First-principles data

PBE+D3(BJ) predicts that GeSSe [P3m1] has a crystal density of 4.894 g/cm^3, an average nearest-neighbor distance of 2.480 angstrom, an a-axis length of 3.505 angstrom, a c lattice constant of 5.859 angstrom and a mean distance d$_{avg}$ of the 6 nearest atoms from the Ge site of 2.495 angstrom. Experimentally, GeSSe (β) has a density of 3.6 g/cm³ (phase obtained by shock compression).

HSE06@PBE predicts that GeSi$_{5}$N$_{8}$ [I-4] ((110) biaxial strain, ε = +2%) has a calculated minimum direct band gap of 5.041 eV.

LDA predicts that anatase-type zirconium(IV) oxide [I4$_{1}$/amd] has an a-axis length of 3.976 angstrom, a c lattice constant of 10.60 angstrom, a crystal density of 4.883 g/cm^3 and an average nearest-neighbor distance of 2.054 angstrom. As measured, ZrO2 (monoclinic, P21/c) has a density of 5.82 g/cm³.

r²SCAN gives Pb$_{3}$ZrNb$_{2}$O$_{9}$ [P4/mmm] ((001) biaxial strain, ε = +2%) a strain perpendicular to the (001) plane of -1.202 %.

TPSS gives B20 PtAl a density of states within about 0.2 eV of the Fermi energy of 0.220 states/eV per atom.

r²SCAN gives Ca$_{4}$PBiO [I4mm] a direction-averaged hole mass m$_{h}$ (harmonic mean) of 0.333 mₑ, a Hill-averaged shear modulus G$_{H}$ of 38.34 GPa, a Hill-averaged Young's modulus of 92.65 GPa, a single-crystal elastic constant C11 of 112.5 GPa and a single-crystal elastic constant C12 of 29.88 GPa.

HSE06 predicts that 2H-SnS2 [P-3m1] (-2.4% biaxial strain in the (0001) plane, other dimensions held) has a calculated VBM–CBM gap of 2.06 eV. As measured, SnS2 (P-3m1) has a band gap of 2.21 eV (single crystal, grown by chemical vapor transport).

PET-MAD-S 1.6 (machine-learned potential) predicts that InGaAlSb$_{3}$ [Cm] has a bulk modulus B of 47 GPa.

PBEsol gives 4H-ZnS [P63mc] (-1.6% biaxial strain in the (0001) plane) a volume per atom of 18.8 A^3/atom. Experimentally, unstrained ZnS (4-layer polytype, P63mc) has a volume of 19.81 Å³/atom (diffraction).

PET-OMat-S+D3(BJ) (machine-learned potential) gives Sc$_{2}$YInN$_{4}$ [Pmm2] an E$_{form}$ of -1.47 eV/atom.

rev-vdW-DF2 gives a nanosheet of GeSb$_{2}$Se$_{4}$ (biaxially strained in plane by -0.8%) an average nearest-neighbor distance of 2.777 angstrom, a height difference Δz between the highest and lowest atoms of 10.61 angstrom, a shortest Se–neighbor distance in the first coordination shell of 2.630 angstrom and a longest Se–neighbour distance in the first coordination sphere of 2.992 angstrom.

r²SCAN gives Mg$_{4}$ZnCdO$_{6}$ [Pm] ((001) biaxial strain, ε = +1%) an a-axis length of 5.341 angstrom, a b-axis length of 3.072 angstrom, a c lattice constant of 7.446 angstrom, a crystal density of 5.042 g/cm^3, an average nearest-neighbor distance of 2.123 angstrom and a shortest Mg–neighbor distance in the first coordination shell of 2.079 angstrom.